Calculated properties

| crystal | symmetry | case | functional | result | measured |
|---|---|---|---|---|---|
| TiGeO4 | Pmn21 | - | DFT-PBEsol | lattice parameter a 2.910 Å; b lattice parameter 9.044 Å; c lattice constant 4.516 Å; crystallographic density Dx 5.155 g/cm^3; ⟨dNN⟩ 1.904 Å | - |
| RuCoNiSi6 | Imm2 | at 16 GPa | DFT-PBEsol | lattice parameter a 3.684 Å; b lattice parameter 5.450 Å; c lattice constant 11.20 Å; crystallographic density Dx 5.718 g/cm^3; ⟨dNN⟩ 2.269 Å; shortest Ni–neighbor distance in the first coordination shell 2.272 Å | - |
| ThCr2Si2-type BaRu2As2 | I4/mmm | under biaxial strain of -2.25% in the (001) plane | DFT-PBE | lattice parameter a 4.101 Å; c lattice constant 12.71 Å; crystallographic density Dx 7.605 g/cm^3; ⟨dNN⟩ 2.632 Å; shortest Ba–neighbor distance in the first coordination shell 3.455 Å; maximum distance from Ba to its first-shell neighbors 4.475 Å | unstrained BaRu2As2 (ThCr2Si2-type tetragonal, I4/mmm): a = 4.152, c = 12.25 Å (300 K, powder XRD) |
| YScAl2O6 | P-3m1 | - | DFT-r2SCAN | lattice parameter a 3.334 Å; c lattice constant 11.48 Å; crystallographic density Dx 4.264 g/cm^3; ⟨dNN⟩ 1.921 Å | - |
| LaZnSbS | P4/nmm | - | DFT-r2SCAN | lattice parameter a 4.630 Å; c lattice constant 9.558 Å; crystallographic density Dx 5.804 g/cm^3; ⟨dNN⟩ 2.791 Å; shortest S–neighbor distance in the first coordination shell 2.799 Å; maximum distance from S to its first-shell neighbors 2.799 Å | - |
| TiWO5 | Pm | - | DFT-r2SCAN | lattice parameter a 6.144 Å; b lattice parameter 3.708 Å; c lattice constant 7.358 Å; crystallographic density Dx 6.182 g/cm^3; ⟨dNN⟩ 1.857 Å; lattice parameter β (conventional cell) 92.61 ° | - |
| CrNi3Tl2Se4 | P-4m2 | +0.5% [001] uniaxial strain | DFT-PBE | lattice parameter a 3.912 Å; c lattice constant 14.17 Å; crystallographic density Dx 7.295 g/cm^3; ⟨dNN⟩ 2.581 Å; shortest Cr–neighbor distance in the first coordination shell 2.422 Å; maximum distance from Cr to its first-shell neighbors 2.766 Å | - |
| NbCoCu | Imma | -1.2% [001] uniaxial strain | DFT-r2SCAN | lattice parameter a 4.767 Å; b lattice parameter 4.845 Å; c lattice constant 6.911 Å; crystallographic density Dx 8.963 g/cm^3; ⟨dNN⟩ 2.535 Å; shortest Nb–neighbor distance in the first coordination shell 2.801 Å | - |
| MnBi | P63/mmc | spins alternating (0001) planes | DFT-PBE | lattice parameter a 4.327 Å; c lattice constant 5.746 Å; crystallographic density Dx 9.408 g/cm^3; ⟨dNN⟩ 2.877 Å | MnBi (NiAs type, P63/mmc): a = 4.28, c = 6.11 Å; MnBi (hexagonal, P63/mmc): density 8.8 g/cm³ |
| IrCu3Al8 | C222 | under biaxial strain of +2% in the (001) plane | DFT-r2SCAN | lattice parameter a 4.958 Å; b lattice parameter 8.636 Å; c lattice constant 8.438 Å; crystallographic density Dx 5.504 g/cm^3; ⟨dNN⟩ 2.544 Å; shortest Ir–neighbor distance in the first coordination shell 2.479 Å | - |
| CoNiSi2As2 | R3m | - | DFT-PBE | lattice parameter a 4.081 Å; c lattice constant 18.54 Å; crystallographic density Dx 6.027 g/cm^3; ⟨dNN⟩ 2.386 Å | - |
| Ba2ZrSnO6 | Fm-3m | external pressure of 4 GPa | DFT-PBEsol | lattice parameter a 8.236 Å; crystallographic density Dx 6.904 g/cm^3; ⟨dNN⟩ 2.226 Å; shortest Ba–neighbor distance in the first coordination shell 2.912 Å; maximum distance from Ba to its first-shell neighbors 2.912 Å; ΔV/V -2.343 % | - |